DFT results

Crystal & Space group & System & Theory & Remark & Result & experiment \\
\hline
tetragonal Ge$_2$HfO$_8$Sn & I-4 & - & MACE-MPA-0 (machine-learned potential) & - & bulk modulus 197 GPa & - \\
Li3SbTe4 & Pm-3m & - & rSCAN & doubtful: it includes the strain energy of another functional's geometry & formation energy from the elements -0.3 eV atom⁻¹ & - \\
trigonal Se & P3$_1$21 & -1.5% (0001) biaxial strain & PBEsol & - & calculated minimum direct energy gap 0.261 eV & unstrained Se (P3221): smallest direct gap 1.95 eV (at an unstated temperature) \\
cubic AlCoCuRh & F-43m & - & PBEsol & - & net spin moment 0.3 μ_B/atom & - \\
orthorhombic BaHf$_2$O$_6$Sr & Imm2 & - & r2SCAN & - & effective mass of electrons 0.59 m_e & - \\
monoclinic BaMgTe$_4$ & P2$_1$/c & - & PBE & - & calculated density 5.092 g/cc; average nearest-neighbor distance 2.965 angstrom; a 8.075 angstrom; unit cell dimension b 7.369 angstrom; lattice parameter c 7.458 angstrom; β (conventional cell) 99.03 degrees & - \\
tetragonal Cd$_3$S$_2$Te & I4/mmm & - & PBE & - & cell volume per atom 24 A^3/atom & - \\
monoclinic O$_6$SnTi$_2$ & C2 & +2% (001) biaxial strain & GW (G0W0@PBE) & - & calculated minimum direct energy gap 5.735 eV & - \\
BaTiO3 & Amm2 & +4.5% uniaxial strain along [100], other dimensions held & PBE & - & effective mass of electrons 1.02 m_e & BaTiO3 (P4mm): electron mass 6.5 m_e (n-type) \\
tetragonal O$_5$Se$_2$Si$_2$Y$_2$ & I4/mmm & at 4 GPa & PBEsol & doubtful & average electronic part of the relative permittivity 6.500; polarization-averaged long-wavelength refractive index 2.550 & - \\
orthorhombic GeN$_4$Si$_2$ & Imma & +0.8% (001) biaxial strain & GFN1-xTB (tight binding) & - & cell volume per atom 10 A^3/atom & - \\
hafnon (HfO$_4$Si) & - & +1.5% shear, axes [110] and [001] & PBEsol & without LO-TO splitting & maximum zone-center phonon frequency (no LO-TO splitting) 1017 1/cm & unstrained HfO4Si (I41/amd): highest zone-centre phonon 1018 cm⁻¹ (Raman spectroscopy) \\
tetragonal HfSe$_4$Sn & P-4m2 & at 1.5 GPa & PBEsol & - & average DOS within approximately ±0.2 eV of the Fermi level 0.197 states/eV per atom & - \\
orthorhombic PtSi & Pmmn & at 8 GPa & vdW-DF-cx & - & average DOS within approximately ±0.2 eV of the Fermi level 0.124 states/eV per atom & - \\
L10 CoPt & P4/mmm & - & PBEsol & - & second-order elastic constant C$_{12}$ 112.2 GPa; second-order elastic constant C$_{13}$ 182.7 GPa; second-order elastic constant C$_{33}$ 350.2 GPa; second-order elastic constant C$_{44}$ 151.0 GPa; max. atomic spin moment m$_s$ 1.873 Bohr magnetons; ν$_H$ 0.285 & ordered moment 1.7 μB (for Co, on a powder) \\
Cd3ZnSe4 & P21 & - & Stillinger-Weber (force field) & - & Voigt–Reuss–Hill shear modulus 31.31 GPa; Young's modulus (Voigt–Reuss–Hill average) 79.43 GPa; ν$_H$ 0.268; v$_L$ (polycrystal) 4.182 km/s; polycrystalline shear wave velocity 2.353 km/s; θ$_D$^el 261.9 K & - \\
cuprite Cu$_2$O & - & - & MACE-MPA-0 (machine-learned potential) & - & Voigt–Reuss–Hill shear modulus 8.61 GPa; Young's modulus (Voigt–Reuss–Hill average) 25.22 GPa; second-order elastic constant C$_{11}$ 130.9 GPa; second-order elastic constant C$_{12}$ 107.2 GPa; second-order elastic constant C$_{44}$ 6.96 GPa; ν$_H$ 0.464 & shear modulus 10.3 GPa (Cu2O type, 293 K, Hill average from single-crystal elastic constants, ultrasonic pulse), Young's modulus 30.1 GPa, C11 121 GPa (cuprite, simple cubic, quoted earlier experiment), C12 105 GPa (cuprite, simple cubic, quoted earlier experiment), C44 13.6 GPa (cuprite, 293 K), Poisson's ratio 0.453 (Cu2O type, 293 K, Hill average from single-crystal elastic constants, ultrasonic pulse) \\
orthorhombic Al$_6$Co$_2$CuNiRh$_2$ & Pmm2 & - & PBEsol & - & average DOS within approximately ±0.4 eV of the Fermi level 0.362 states/eV per atom & - \\
cubic F$_6$HfNi & Fm-3m & - & PBE & - & formation energy from the elements -3.0 eV atom⁻¹ & - \\
orthorhombic BLaO$_3$ & - & at 6 GPa & PBEsol & - & frequency of the lowest Γ-point optical mode (negative values denote imaginary frequencies) 107.2 1/cm & - \\
L12 Ag$_3$Au & - & - & PET-OMat-S (machine-learned potential) & - & v$_L$ (polycrystal) 3.246 km/s; polycrystalline shear wave velocity 1.390 km/s; θ$_D$^el 179.1 K & - \\
fluorite-type Cl$_2$Sr & Fm-3m & - & PBE & - & cell volume per atom 29 A^3/atom & volume 28.30 Å³/atom (diffraction) \\
tetragonal LaLuSn$_6$ & P4/mmm & - & PBEsol & doubtful: it includes the strain energy of another functional's geometry & formation energy from the elements -0.5 eV atom⁻¹ & - \\
orthorhombic Cr$_2$MoSi$_6$ & C222 & -2.4% (001) biaxial strain & TASK & - & calculated electronic band gap 0.5 eV & - \\